Calculated properties

According to DFT (PBEsol), ZrIrPtAu intermetallic (Pmmm) has a cell volume per atom of 16.2 A^3/atom.
According to TM, AuNiSn$_{4}$ intermetallic (P4/mmm) has a cell volume per atom of 22.0 A^3/atom.
At the OFR2 level, Rh$_{10}$SnPb intermetallic (C2/m) shows a cell volume per atom of 14.7 A^3/atom.
At the MACE-MPA-0 (machine-learned potential) level, HfTa$_{2}$CN$_{2}$ (I4mm) shows a cell volume per atom of 11.3 A^3/atom.
At the vdW-DF2 level, MgRhZn intermetallic (Pm) shows a cell volume per atom of 16.5 A^3/atom.
At the optB88-vdW level, Ga$_{3}$AlN$_{2}$As$_{2}$ (P3m1) shows a cell volume per atom of 17.2 A^3/atom.
According to OFR2, MgPt$_{6}$Si (magnesium platinum silicide) (P4/mmm) has a cell volume per atom of 14.7 A^3/atom.
According to PET-MAD-S 1.6 (machine-learned potential), FrLuTe$_{2}$ (francium lutetium telluride) (P6$_{3}$/mmc) has a cell volume per atom of 38.8 A^3/atom.
In the lab, unstrained Fe3Si (Fm-3m) shows a volume of 11.24 Å³/atom (diffraction). At the HSE06 hybrid DFT level, Fe3Si (Fm-3m) (-0.8% uniaxial strain along [001]) (remark: doubtful) shows a cell volume per atom of 12.3 A^3/atom.
According to r2SCAN+D3(BJ), 1T-hafnium disulfide (at p = 1.5 GPa) has a cell volume per atom of 21.3 A^3/atom.
According to r2SCAN meta-GGA, Ta$_{2}$VC$_{2}$Si (I4mm) has a cell volume per atom of 13.0 A^3/atom.
According to DFT (PBEsol), KCdGaTe3 (P1) has a cell volume per atom of 37.4 A^3/atom.
At the rSCAN level, Ni$_{2}$AuPb intermetallic (P4/mmm) shows a cell volume per atom of 15.3 A^3/atom.
According to HSE06 hybrid DFT, La2CoSn (R3m) has a cell volume per atom of 27.2 A^3/atom.
At the HSE06 hybrid DFT level, Cu$_{2}$CdZrS$_{2}$Se$_{2}$ (Fmm2) shows a cell volume per atom of 23.2 A^3/atom.
According to AM05, VIr2Zn (P4/mmm) (-2% biaxial strain in the (001) plane) has a cell volume per atom of 13.3 A^3/atom.
At the r2SCAN+D3(BJ) level, WSTe (P$\bar{3}$m1) ((0001)-plane biaxial strain: +0.8%) shows a cell volume per atom of 21.8 A^3/atom.
According to HSE06 hybrid DFT, CaIn$_{2}$S$_{3}$O (Cm) has a cell volume per atom of 21.2 A^3/atom.
At the HSE06 hybrid DFT level, CsSiSe$_{3}$ (P$\bar{1}$) shows a cell volume per atom of 34.8 A^3/atom.
According to DFT (PBEsol), La$_{4}$Cu$_{2}$LiZnSi$_{4}$ (Imm2) has a cell volume per atom of 21.3 A^3/atom.
According to DFT (PBEsol), MgCdSnSe$_{3}$ (magnesium cadmium tin selenide) (Cm) has a cell volume per atom of 23.1 A^3/atom.
According to rVV10, SnGeSSe3 (Pm) has a cell volume per atom of 24.4 A^3/atom.
At the r2SCAN meta-GGA level, KNa2Au3P2 (R-3m) shows a cell volume per atom of 23.3 A^3/atom.
At the DFT (PBEsol) level, Pt$_{2}$AlGaGe$_{2}$ (platinum aluminum gallium germanide) (P$\bar{4}$m2) shows a cell volume per atom of 17.4 A^3/atom.